With PBE+D3(BJ), we obtain for BiSbSe2Te (R3m) a mean atomic volume of 29 Å3/atom.

With LDA, we obtain for Na4HgP2 (R-3m) a mean atomic volume of 25 Å3/atom. Experiment gives Na4HgP2 (R-3m) a volume of 26.32 Å³/atom (diffraction).

Calculations on Cd3ZnSSe3 (Cm) (+1% biaxial strain in the (001) plane) with PBE yield a mean atomic volume of 28 Å3/atom.

With PBE, we obtain for Zn (P6/mmm) a mean atomic volume of 16 Å3/atom. Experimentally, Zn (P63/mmc) has a volume of 15.21 Å³/atom (diffraction).

Calculations on 1T-PtSe2 (P-3m1) (uniaxial [1-100] strain of -1.2%) with LDA yield a mean atomic volume of 20 Å3/atom. Experiment gives unstrained PtSe2 (P-3m1) a volume of 20.18 Å³/atom (diffraction).

With PBEsol, we obtain for MgMn4S6 (R-3) (ε_biax = -3.6% in the (0001) plane) a mean atomic volume of 14 Å3/atom.

With rev-vdW-DF2, we obtain for Pb2CGe (P3m1) (at 1 GPa) a mean atomic volume of 24 Å3/atom.

With PBEsol, we obtain for TiNbCo4Al2 (Pmm2) a mean atomic volume of 13 Å3/atom.

Calculations on TiTaO4 (P-4m2) with PET-OMat-S (machine-learned potential) yield a mean atomic volume of 10 Å3/atom.

With PBEsol, we obtain for RuNiSi4 (R-3m) a mean atomic volume of 14 Å3/atom.

With PET-OMat-S (machine-learned potential), we obtain for Sr2SmIn (Fm-3m) a mean atomic volume of 37 Å3/atom.

Calculations on Pb2TiBiO6 (Fm-3m) (at 4 GPa) with r2SCAN yield a mean atomic volume of 14 Å3/atom.

With PBEsol, we obtain for BaAuInAs2 (P3m1) (uniaxial [0001] strain of -1.5%) a mean atomic volume of 27 Å3/atom.

With PET-MAD-S 1.6 (machine-learned potential), we obtain for In8N7As (Cm) (ε_biax = +1% in the (100) plane) a mean atomic volume of 17 Å3/atom.

With PBE, we obtain for ordered Hf0.5Ti0.5N (P4/mmm) a mean atomic volume of 11 Å3/atom.

With PBE, we obtain for VCrH (Cm) (+3% biaxial strain in the (001) plane) a mean atomic volume of 9 Å3/atom.

With PBEsol, we obtain for TaMo2N3 (P-3m1) (ε_biax = -0.75% in the (10-10) plane) a mean atomic volume of 10 Å3/atom.

Calculations on MnVAs2Br2 (Pm) (at 0.5 GPa) with SevenNet-0 (machine-learned potential) (remark: doubtful: it relaxed to a cell whose proportions differ from the given one's by over 8%) yield a mean atomic volume of 20 Å3/atom.

With GFN1-xTB (tight binding), we obtain for VTiCN (P4/mmm) a mean atomic volume of 9 Å3/atom.

Calculations on CoZnSiO4 (Imma) (-2% biaxial strain in the (100) plane) with PBEsol yield a mean atomic volume of 9 Å3/atom.

Calculations on SiO2 (Ima2) (ε_biax = +2% in the (001) plane) with non-SCC DFTB (tight binding) yield a mean atomic volume of 18 Å3/atom. In experiments on unstrained SiO2 (P3221), the volume is 13.03 Å³/atom (diffraction).

Calculations on ordered SrS0.5Te0.5 (R-3m) with PET-OMat-S (machine-learned potential) yield a mean atomic volume of 33 Å3/atom.

Calculations on Al3P2As (P3m1) with MACE-MPA-0 (machine-learned potential) yield a mean atomic volume of 21 Å3/atom.

Calculations on CdSnO2 (P4/nmm) with rVV10 yield a mean atomic volume of 17 Å3/atom.

Calculations on ordered In0.5Ga0.25Al0.25P (P3m1) (P3m1 atomic arrangement with 30% mixed pairs) with PBE yield a mean atomic volume of 24 Å3/atom.

With PBE, we obtain for Ti2TaNi2Al11 (P4mm) (ε_biax = +1% in the (100) plane) a mean atomic volume of 15 Å3/atom.

Calculations on Ba2CaTi3O9 (Amm2) with rigid-ion Morse (force field) (remark: doubtful) yield a mean atomic volume of 12 Å3/atom.

With TPSS, we obtain for B2 ScAg (Pm-3m) a mean atomic volume of 20 Å3/atom. When ScAg (Pm-3m) is measured, the volume is 19.86 Å³/atom (diffraction).

With r2SCAN, we obtain for GeTi3O8 (Pmmm) a mean atomic volume of 10 Å3/atom.

With PBEsol, we obtain for RhCuAl2 (P4/mmm) (ε_biax = -1% in the (001) plane) a mean atomic volume of 13 Å3/atom.

Calculations on ordered Na0.5Li0.5FeF3 (Amm2) (uniaxial [100] strain of +0.5%) with PBEsol yield a mean atomic volume of 11 Å3/atom.

With PBEsol, we obtain for ZrPt2NiGe4 (Pm) (+1% uniaxial strain along [010]) a mean atomic volume of 17 Å3/atom.